Hf3Si3N8 (No. 146) by LDA => crystallographic density Dx 7.716 g cm⁻³, average nearest-neighbor distance ⟨dNN⟩ 1.796 Å, unit cell dimension a 9.073 Å, lattice parameter c 6.628 Å, average Hf-site bond length (4 nearest neighbors) 2.071 Å
CuIrTi2 (No. 123) by PBEsol => crystallographic density Dx 10.25 g cm⁻³, average nearest-neighbor distance ⟨dNN⟩ 2.637 Å, unit cell dimension a 2.981 Å, lattice parameter c 6.406 Å, average Ir-site bond length (8 nearest neighbors) 2.669 Å
Ag2BiAsSnS6 (P312) by LDA => crystallographic density Dx 5.949 g cm⁻³, average nearest-neighbor distance ⟨dNN⟩ 2.628 Å, unit cell dimension a 6.428 Å, lattice parameter c 6.324 Å, average first-shell bond length around the Ag site 2.960 Å
MoHf3N2 (No. 9) by PBE => crystallographic density Dx 12.65 g cm⁻³, average nearest-neighbor distance ⟨dNN⟩ 2.187 Å, unit cell dimension a 6.218 Å, unit cell dimension b 11.09 Å, lattice parameter c 5.887 Å, conventional-cell β 121.5 deg
ZrSSe (No. 186) by r2SCAN+D3(BJ) => crystallographic density Dx 4.588 g cm⁻³, average nearest-neighbor distance ⟨dNN⟩ 2.604 Å, unit cell dimension a 3.728 Å, lattice parameter c 12.16 Å, average Zr-site bond length (6 nearest neighbors) 2.626 Å
zirconium(IV) silicate (No. 123) by PBEsol => crystallographic density Dx 5.350 g cm⁻³, average nearest-neighbor distance ⟨dNN⟩ 2.063 Å, unit cell dimension a 3.410 Å, lattice parameter c 4.893 Å, average Si-site bond length (8 nearest neighbors) 2.044 Å; vs measured: ZrSiO4 (zircon, I41/amd): density 4.68 g/cm³ (theoretical density)
Cu3Ir (No. 166) by PBE => crystallographic density Dx 12.35 g cm⁻³, average nearest-neighbor distance ⟨dNN⟩ 2.579 Å, unit cell dimension a 2.650 Å, lattice parameter c 25.39 Å, average Cu-site bond length (12 nearest neighbors) 2.621 Å
PbZnSe2 (P3m1) by PBEsol => crystallographic density Dx 7.775 g cm⁻³, average nearest-neighbor distance ⟨dNN⟩ 2.785 Å, unit cell dimension a 3.986 Å, lattice parameter c 20.05 Å, average Se-site bond length (6 nearest neighbors) 2.852 Å
GaAl2N3 (Cm), Cm order with 44% unlike pairs by PBE => crystallographic density Dx 4.166 g cm⁻³, average nearest-neighbor distance ⟨dNN⟩ 1.913 Å, unit cell dimension a 11.58 Å, unit cell dimension b 3.157 Å, lattice parameter c 7.477 Å, conventional-cell β 104.9 deg
WC-type vanadium(III) nitride by PBEsol => crystallographic density Dx 6.452 g cm⁻³, average nearest-neighbor distance ⟨dNN⟩ 2.043 Å, unit cell dimension a 2.712 Å, lattice parameter c 2.623 Å, average V-site bond length (6 nearest neighbors) 2.043 Å; vs measured: VN (phase not stated): density 6.13 g/cm³ (cubic)
ilmenite CdSnO3 (R-3) by PBEsol => crystallographic density Dx 7.173 g cm⁻³, unit cell dimension a 5.475 Å, lattice parameter c 14.94 Å, average Cd-site bond length (6 nearest neighbors) 2.335 Å; vs measured: a = 5.453, c = 14.96 Å (ilmenite, 298 K); CdSnO3 (perovskite type, Pnma): density 7.615 g/cm³ (X-ray cell volume)
TaW2Mo (C2/c) by r2SCAN => crystallographic density Dx 16.39 g cm⁻³, average nearest-neighbor distance ⟨dNN⟩ 2.762 Å, unit cell dimension a 6.397 Å, unit cell dimension b 9.007 Å, lattice parameter c 5.540 Å, conventional-cell β 125.1 deg
Al4NbC4 (P-3m1) by PBE => crystallographic density Dx 3.987 g cm⁻³, average nearest-neighbor distance ⟨dNN⟩ 2.023 Å, unit cell dimension a 3.312 Å, lattice parameter c 21.82 Å, average Nb-site bond length (6 nearest neighbors) 2.310 Å
Hf2ScNaO6 (No. 25) by PBEsol => crystallographic density Dx 6.461 g cm⁻³, average nearest-neighbor distance ⟨dNN⟩ 2.069 Å, unit cell dimension a 3.979 Å, unit cell dimension b 8.159 Å, lattice parameter c 4.124 Å, average Sc-site bond length (4 nearest neighbors) 2.087 Å
Pt5Si6 (No. 15), at 6 GPa by PBEsol => crystallographic density Dx 11.31 g cm⁻³, average nearest-neighbor distance ⟨dNN⟩ 2.370 Å, average first-shell bond length around the Pt site 2.577 Å
CaB2I8 (No. 164) by PBE+D3(BJ) => crystallographic density Dx 3.913 g cm⁻³, average nearest-neighbor distance ⟨dNN⟩ 2.320 Å, unit cell dimension a 7.692 Å, lattice parameter c 8.920 Å, average Ca-site bond length (6 nearest neighbors) 3.131 Å
Sn2Sc2O7 (No. 227) by PBEsol => crystallographic density Dx 5.654 g cm⁻³, average nearest-neighbor distance ⟨dNN⟩ 2.080 Å, unit cell dimension a 10.11 Å, average Sc-site bond length (8 nearest neighbors) 2.317 Å
NbTa2AsO10 (No. 38) by PBE => crystallographic density Dx 4.999 g cm⁻³, average nearest-neighbor distance ⟨dNN⟩ 1.822 Å, unit cell dimension a 7.023 Å, unit cell dimension b 7.034 Å, lattice parameter c 9.276 Å, average As-site bond length (3 nearest neighbors) 1.725 Å
Pd3TiSi3Ge (No. 6) by PBE => crystallographic density Dx 7.027 g cm⁻³, average nearest-neighbor distance ⟨dNN⟩ 2.511 Å, unit cell dimension a 5.929 Å, unit cell dimension b 3.146 Å, lattice parameter c 6.638 Å, conventional-cell β 90.60 deg
WTa (No. 65) by PBE => crystallographic density Dx 17.77 g cm⁻³, average nearest-neighbor distance ⟨dNN⟩ 2.796 Å, unit cell dimension a 3.240 Å, unit cell dimension b 4.616 Å, lattice parameter c 4.558 Å, average Ta-site bond length (8 nearest neighbors) 2.808 Å
InRbSe (No. 63) by PBE => crystallographic density Dx 4.588 g cm⁻³, average nearest-neighbor distance ⟨dNN⟩ 3.343 Å, unit cell dimension a 6.128 Å, unit cell dimension b 9.492 Å, lattice parameter c 6.952 Å, average In-site bond length (2 nearest neighbors) 3.358 Å
SnPtMn (No. 131) by r2SCAN => crystallographic density Dx 10.05 g cm⁻³, average nearest-neighbor distance ⟨dNN⟩ 2.708 Å, unit cell dimension a 4.312 Å, lattice parameter c 6.555 Å, average Sn-site bond length (10 nearest neighbors) 2.959 Å
VMoB2 (No. 109) by PBE => crystallographic density Dx 7.171 g cm⁻³, average nearest-neighbor distance ⟨dNN⟩ 2.057 Å, unit cell dimension a 3.066 Å, lattice parameter c 16.61 Å, average V-site bond length (6 nearest neighbors) 2.269 Å
Ag2In (P63/mmc) by r2SCAN => crystallographic density Dx 9.580 g cm⁻³, average nearest-neighbor distance ⟨dNN⟩ 2.805 Å, unit cell dimension a 4.781 Å, lattice parameter c 5.789 Å, average first-shell bond length around the Ag site 3.038 Å
SbGa2P2As (No. 44) by PBE => crystallographic density Dx 4.626 g cm⁻³, average nearest-neighbor distance ⟨dNN⟩ 2.471 Å, unit cell dimension a 3.919 Å, unit cell dimension b 14.11 Å, lattice parameter c 5.169 Å, average Sb-site bond length (4 nearest neighbors) 2.730 Å
PbGe3 (No. 63) by PBE => crystallographic density Dx 6.205 g cm⁻³, average nearest-neighbor distance ⟨dNN⟩ 2.559 Å, unit cell dimension a 8.615 Å, unit cell dimension b 12.30 Å, lattice parameter c 4.294 Å, average Pb-site bond length (4 nearest neighbors) 2.761 Å
TiScBi2O6 (No. 87) by PBE => crystallographic density Dx 7.845 g cm⁻³, average nearest-neighbor distance ⟨dNN⟩ 2.103 Å, unit cell dimension a 5.603 Å, lattice parameter c 8.182 Å, average Bi-site bond length (8 nearest neighbors) 2.652 Å
Be3AlPBi2 (No. 187) by PBE => crystallographic density Dx 5.933 g cm⁻³, average nearest-neighbor distance ⟨dNN⟩ 2.391 Å, unit cell dimension a 3.818 Å, lattice parameter c 11.15 Å, average Al-site bond length (12 nearest neighbors) 3.443 Å
SbAs (R3m) by PBEsol => crystallographic density Dx 6.528 g cm⁻³, average nearest-neighbor distance ⟨dNN⟩ 2.741 Å, unit cell dimension a 4.060 Å, lattice parameter c 10.52 Å, average Sb-site bond length (3 nearest neighbors) 2.741 Å; vs measured: a = 4.066, c = 10.889 Å (single crystal, 295 K, single-crystal X-ray diffraction); SbAs (allemontite, R-3m): density 6.277 g/cm³ (X-ray cell)
PbZn2Sb (No. 6) by PBE => crystallographic density Dx 8.188 g cm⁻³, average nearest-neighbor distance ⟨dNN⟩ 2.809 Å, unit cell dimension a 4.228 Å, unit cell dimension b 4.169 Å, lattice parameter c 5.631 Å, conventional-cell β 110.1 deg
calcite-type barium carbonate by PBEsol => crystallographic density Dx 3.930 g cm⁻³, average nearest-neighbor distance ⟨dNN⟩ 1.571 Å, unit cell dimension a 5.385 Å, average Ba-site bond length (6 nearest neighbors) 2.668 Å; vs measured: BaCO3 (Pnma): density 4.3 g/cm³ (synthetic)
TiMoS2Se2 (Pm) by PBE+D3(BJ) => crystallographic density Dx 5.432 g cm⁻³, average nearest-neighbor distance ⟨dNN⟩ 2.448 Å, unit cell dimension a 5.740 Å, unit cell dimension b 3.259 Å, lattice parameter c 6.297 Å, conventional-cell β 108.3 deg